Calculated properties

When Au2La8Si (space group C2/m) is calculated with DFT-r2SCAN, the volume is 31.0 Å3/atom. When MgTeO3 (space group Pnma) is calculated with DFT-r2SCAN, the volume is 13.7 Å3/atom. Experimentally, GaH2Rb (Pnma) has a volume of 19.94 Å³/atom (298 K, diffraction). We ran DFT-r2SCAN on GaH2Rb (space group Pnma) and found that its volume is 19.8 Å3/atom. When Sr2DyCu2GaO7 (space group Ima2) is calculated with DFT-r2SCAN, the volume is 12.9 Å3/atom. When CuFO2 (space group C2221) is calculated with r2SCAN+rVV10, the volume is 10.2 Å3/atom. When In4LaPd2 (space group Pnma) is calculated with DFT-r2SCAN, the volume is 22.2 Å3/atom. When BaMg2N2 (space group I4/mmm) is calculated with DFT-r2SCAN, the volume is 15.8 Å3/atom. We ran DFT-r2SCAN on In2MgY (space group P4/mmm) and found that its volume is 24.0 Å3/atom. When F5RaRh (space group Immm) is calculated with DFT-r2SCAN, the volume is 15.0 Å3/atom. When Pd2ScSi2 (space group Cmc21) is calculated with DFT-r2SCAN, the volume is 16.0 Å3/atom. When Ca2Co2NP2 (space group C2/m) is calculated with DFT-r2SCAN, the volume is 15.3 Å3/atom. In the lab, Br2ORb4 (I4/mmm) shows a volume of 36.52 Å³/atom (diffraction). We ran r2SCAN+rVV10 on Br2ORb4 (space group I4/mmm) and found that its volume is 35.4 Å3/atom. When Cr3Ni12V (space group P4/mmm) is calculated with DFT-r2SCAN, the volume is 11.0 Å3/atom. When AgAuGaMg (space group F-43m) is calculated with DFT-r2SCAN, the volume is 16.9 Å3/atom. We ran r2SCAN+rVV10 on C14H32Br6P2Se (space group P-1) and found that its volume is 11.1 Å3/atom. We ran DFT-r2SCAN on Hf2Zr3Co2 (space group C2/m) and found that its volume is 19.2 Å3/atom.